Calculated properties

We ran r2SCAN+rVV10 on BaIn4Se7 (Pmn21) and found that its mean electron effective mass is 0.21 electron masses.
We ran r²SCAN on Au3Ba2Sn4Zn (P-4m2, #115) and found that its absorption of a small sphere in water (400 to 700 nm) is 18 μm²/μm³ and its absorption of a small sphere in water (700 to 1350 nm) is 7.5 μm²/μm³.
When RaPb3F8 (I4/mmm) is calculated with HSE, the calculated band gap is 5.72 eV.
When Ag2RhY3 (P-3m1, #164) is calculated with r²SCAN (remark: metallic, and in good metals electrons carry most of the heat), the bulk over shear modulus is 2.93, the longitudinal sound speed is 4.14 km/s, the transverse sound speed is 2.01 km/s, the mean sound speed is 2.25 km/s, the Debye temperature is 238 K and the minimum lattice thermal conductivity is 0.57 W/(m K).
We ran r2SCAN+U+rVV10 on C4H10CoKN2O7 (P2/c, #13) and found that its nearest neighbours (O–H) is 0.97 Å, its nearest neighbours (N–H) is 1.02 Å, its nearest neighbours (C–H) is 1.09 Å, its nearest neighbours (C–O) is 1.25 Å, its nearest neighbours (Co–O) is 1.91 Å and its nearest neighbours (K–O) is 2.57 Å.
We ran r²SCAN on BaN2Zr (P4/nmm, #129) and found that its hole mass (in the ab plane) is 0.42 m_e and its hole mass (along c) is 4.7 m_e.
When Ge3Lu5 (P6_3/mcm, #193) is calculated with r²SCAN, the interband ε2 (0.5 eV) is 23, the interband ε2 (0.75 eV) is 18, the interband ε2 (1 eV) is 18, the interband ε2 (1.25 eV) is 17, the interband ε2 (1.5 eV) is 18 and the interband ε2 (2 eV) is 21.
We ran r²SCAN on GaPtV (Cmmm, #65) and found that its permittivity at 633 nm (ε1) is 6.0 and its permittivity at 633 nm (ε2) is 19.
When AlBa2GeP (P2_1/m, #11) is calculated with r2SCAN+rVV10, the quadrupole coupling size (Ge) is 10.1 MHz, the highest NQR line (Ge) is 1.57 MHz, the field gradient Vzz (P) is -3.45 ×10²¹ V/m² and the field gradient's asymmetry (P) is 0.33.
When CaNa2O4Pu (P2/m, #10) is calculated with r2SCAN+U, the nearest neighbours (Pu–O) is 2.17 Å, the nearest neighbours (Ca–O) is 2.36 Å and the nearest neighbours (Na–O) is 2.43 Å.
We ran r²SCAN on Ca2MnPd7P3 (I-4m2) and found that its field gradient Vzz (Ca) is 0.83 ×10²¹ V/m², its field gradient's asymmetry (Ca) is 0.58, its quadrupole coupling size (Ca) is 0.818 MHz, its highest NQR line (Ca) is 0.169 MHz, its field gradient Vzz (Mn) is 0.42 ×10²¹ V/m² and its field gradient's asymmetry (Mn) is 0.00.
When CuO12P3Th2 (C2/c, #15) is calculated with r²SCAN, the volume is 13.9 Å³ per atom. In the lab, CuO12P3Th2 (C2/c) shows a volume of 13.72 Å³/atom (diffraction).
When GeMoTi2 (P4/mmm, #123) is calculated with r²SCAN, the plasma frequency is 3.78 eV, the rms Fermi velocity is 4.64 ×10⁵ m/s, the resistivity times mean free path is 17.3 ×10⁻¹⁶ Ω m², the lowest plasma frequency is 3.47 eV, the highest plasma frequency is 4.32 eV and the resistivity times mean free path along best axis is 14.8 ×10⁻¹⁶ Ω m².
When La2Pt3InSn4 (P-4m2) is calculated with r²SCAN, the mean Bader basin volume (La) is 23.6 Å³, the mean Bader basin volume (Pt) is 26.7 Å³, the mean Bader basin volume (In) is 21.8 Å³ and the mean Bader basin volume (Sn) is 21.6 Å³.
We ran r²SCAN on Ru2Sc3Si3 (Cmcm, #63) and found that its states at the Fermi level per eV per atom of its element (Sc 3d) is 0.43, its states at the Fermi level per eV per atom of its element (Ru 4d) is 0.38 and its states at the Fermi level per eV per atom of its element (Si 3p) is 0.16.
We ran r²SCAN on GaNi4Sn3Y2 (P-4m2, #115) and found that its states at Fermi level with spin-orbit coupling is 0.59 per eV per atom.
We ran HSE on MgO6Ru2 (P321, #150) and found that its calculated least direct gap is 1.16 eV.
We ran r²SCAN on Al2Ba2Ge2Sr (Immm, #71) and found that its bulk modulus is 36 GPa.
When Co2Sn3Te3 (R-3, #148) is calculated with r²SCAN, the mean electron effective mass is 1.40 electron masses.
We ran r2SCAN+rVV10 on C4H2CdN2O2 (C2/c) and found that its formation energy is -0.33 eV per atom.
We ran r²SCAN on Ir2TaZr (Pmma, #51) and found that its permittivity at 633 nm (ε1) is 8.0 and its permittivity at 633 nm (ε2) is 25.
We ran r²SCAN on CuAuNb2S4 (P-3m1) and found that its elastic constant (C11) is 163 GPa, its elastic constant (C12) is 45.0 GPa, its elastic constant (C13) is 73.9 GPa, its elastic constant (C33) is 396 GPa, its elastic constant (C44) is 16.9 GPa and its elastic constant (C14) is 0.3 GPa.
We ran r²SCAN on EuFK2O10Si4 (P2_1/m, #11) and found that its volume is 15.1 Å³ per atom.
We ran r²SCAN on Zr2Ni3Si (P63/mmc) and found that its mean interband ε2 from 800 to 2500 nm is 48.
We ran r2SCAN+rVV10 on PuO2(O2)·4H2O (C2/c) and found that its formation energy is -1.39 eV per atom.
When Cr2O5 (P212121) is calculated with r2SCAN+U, the bulk modulus is 46 GPa.
When B4Cr2Ta (Immm, #71) is calculated with r²SCAN, the states at Fermi level with spin-orbit coupling is 0.43 per eV per atom and the cohesive energy with spin-orbit coupling is 6.15 eV/atom.
When Ni8Sc3Zn (R3m, #160) is calculated with r²SCAN, the mean interband ε2 from 800 to 2500 nm is 53.
We ran r²SCAN on PdUSe3 (Pnma) and found that its formation energy is -1.09 eV per atom.
When C2CuTh2 (I4/mmm, #139) is calculated with r²SCAN, the volume is 17.9 Å³ per atom.
We ran r2SCAN shifted to the HSE06 gap on Ca4FeN4 (Ibca, #73) and found that its calculated onset above band gap is 0.22 eV, its onset of direct absorption at 10 per μm is 2.29 eV, its direct absorption at 589 nm is 3.6 per μm and its efficiency of an ideal solar cell 0.5 μm thick by direct absorption is 22.3 %.
We ran r²SCAN on Hf2RhPt (Pmc21) and found that its mean Bader charge (Hf) is 1.74 e, its mean Bader charge (Rh) is -1.58 e and its mean Bader charge (Pt) is -1.89 e.